* Hf$_{2}$O$_{6}$SnSr (space group Amm2): GGA-PBE (remark: doubtful) m$_{h}$* (harmonic average over directions) 3.136 m_0
* AlBCS (space group P3m1): LDA mean atomic volume 11.5 Å³ per atom
* MnFe2Al2O7 (space group Cc): PBE+U highest spin magnetic moment among all atomic sites 4.620 Bohr magnetons
* HfSn3O8 (space group C222), -1.5% biaxial strain in the (001) plane: SevenNet-0+D3(BJ) (machine-learned potential) mean atomic volume 13.8 Å³ per atom
* GaAlSb2 (space group P3m1): SevenNet-0 (machine-learned potential) mean atomic volume 30.2 Å³ per atom
* In3BAl2N6 (space group Cm): GGA-PBE ⟨d⟩ from the B site to its 4 NNs 1.744 Å
* MgCdTe2 (space group I-42d), +3% uniaxial strain along [001]: GGA-PBEsol static dielectric constant 9.6
* KO$_{6}$Ru$_{2}$Sc (space group P4/mmm): MACE-MPA-0 (machine-learned potential) mean atomic volume 12.1 Å³ per atom
* ordered Sc$_{0.5}$Ga$_{0.5}$N (space group P4/mmm): GGA-PBEsol mean atomic volume 10.4 Å³ per atom
* ordered Mo$_{0.75}$W$_{0.25}$Se$_{2}$ (space group Imm2), +1.2% biaxial strain in the (010) plane: GFN1-xTB (tight binding) mean atomic volume 20.2 Å³ per atom
* Ru3Pt (space group Pm-3m), on the lattice of Fe3Pt: MACE-MPA-0 (machine-learned potential) longitudinal wave velocity of the polycrystalline aggregate 7.301 km/s, S-wave velocity of the polycrystalline material 3.915 km/s, Debye temperature derived from elastic moduli 552.4 K
* O$_{6}$Pb$_{2}$SnTi (space group P4mm): PET-OMat-S (machine-learned potential) mean atomic volume 13.8 Å³ per atom
* rock-salt AlN: GGA-PBEsol density 4.083 g/cm^3, average nearest-neighbour interatomic distance 2.027 Å, unit-cell edge length a 4.055 Å, shortest interatomic distance involving Al 2.027 Å [expt.: a = 4.045 Å (powder); AlN (hexagonal, P63mc): density = 3.255 g/cm³ (298 K)]
* C$_{4}$NbSi$_{3}$ (space group P3m1): GFN1-xTB (tight binding) (remark: without LO-TO splitting) highest optical phonon frequency at Γ 798 1/cm
* Co$_{2}$CrSb$_{2}$Ti (space group R3m): GGA-PBEsol unit-cell edge length a 4.092 Å, c-axis length 20.00 Å, density 7.925 g/cm^3, average nearest-neighbour interatomic distance 2.477 Å, distance from chromium to the closest atom in its first coordination shell 2.477 Å, longest Cr bond length in the first coordination shell 2.522 Å
* PbGeSi14 (space group P-42m), +1.6% uniaxial strain along [001]: GFN1-xTB (tight binding) strain-induced change in total energy 1.447 meV per atom, uniaxial stress (+ tensile, − compressive) 1.265 GPa
* O$_{6}$Sr$_{2}$TiZr (space group Amm2): HSE calculated smallest valence-to-conduction band gap at the same k-point 4.591 eV
* Ag$_{4}$CaCd$_{2}$Sn (space group R$\bar{3}$m): LDA density of states N(E) averaged over approximately E$_{F}$ ± 0.2 eV 0.345 states/eV per atom
* BGaSb$_{2}$ (space group R3m), at 3 GPa: r²SCAN unit-cell edge length a 3.963 Å, c-axis length 19.81 Å, density 5.991 g/cm^3, average nearest-neighbour interatomic distance 2.361 Å, ⟨d⟩ from the Ga site to its 4 NNs 2.537 Å
* CaHfO2F2 (space group R3m): GGA-PBEsol average electron effective mass 1.64 m_0
* L10 AuPd (space group P4/mmm): MACE-MPA-0 (machine-learned potential) mean atomic volume 16.8 Å³ per atom
* C$_{6}$GeSi$_{5}$ (space group P3m1): SevenNet-0 (machine-learned potential) formation energy per atom -0.16 eV per atom
* B$_{8}$MoTaZr$_{2}$ (space group Pmmm): AM05 (remark: doubtful: it includes the strain energy of another functional's geometry) formation energy per atom -0.87 eV per atom
* Ba$_{2}$O$_{6}$TiZr (space group Amm2), +3% biaxial strain in the (001) plane: GGA-PBEsol longest O bond length in the first coordination shell 2.174 Å, strain perpendicular to the (001) plane -1.831 %